BiFeO3 (space group R3c), -0.5% biaxial strain in the (0001) plane | PET-OMat-S (machine-learned potential) (remark: not the ground state) | volume per atom 13 Å³/atom [experimental value: unstrained BiFeO3 (R3c): volume = 12.36 Å³/atom (296 K, diffraction)]
ordered In0.5Al0.5Bi (space group No. 160) | revTPSS | volume per atom 35 Å³/atom
CuAu-ordered In0.5Ga0.5Sb (space group No. 115), +2% (001) biaxial strain | DFT-r2SCAN | strain-induced change in total energy 5.235 meV/atom | mean in-plane stress (negative in compression) 1.271 GPa
Cu2PbO2 (space group No. 15), +3.38% shear, axes [001] and [010] | mBJ | me* 0.46 m_0
ordered BaZr0.5Hf0.5O3 (space group No. 123), under 8 GPa pressure | DFT-PBEsol | calculated bandgap 3.4 eV
Sr6GaP5 (space group No. 193) | PET-OMAD-S (machine-learned potential) | formation energy -1.0 eV atom⁻¹
TiWGe (space group No. 189), under 12 GPa pressure | DFT-r2SCAN | unit-cell edge length a 6.925 Å | c lattice constant 3.223 Å | ρ_calc 11.33 g/cm3 | mean distance to the closest neighbouring atom 2.556 Å | minimum first-shell distance around W 2.457 Å | longest W–neighbour distance in the first coordination sphere 2.566 Å
InAlSb2 (space group Cm), -2% uniaxial strain along [001] | MACE-MPA-0 (machine-learned potential) | volume per atom 33 Å³/atom
MgIr2O4 (space group Fd-3m) | DFT (LDA) | me* 0.53 m_0
SrBi2O6 (space group No. 162), +3% [0001] uniaxial strain | MACE-MPA-0 (machine-learned potential) | strain-induced change in total energy 2.811 meV/atom | σ_uniaxial (tensile > 0) 1.820 GPa
ordered Ge0.25Si0.75O2 (space group No. 12), +1.5% (010) biaxial strain | DFT-PBE | longest Ge–neighbour distance in the first coordination sphere 1.964 Å
W2V2Ge3Si5 (space group Pm) | DFT-PBEsol | density of states within about 0.4 eV of the Fermi energy 0.322 states/eV per atom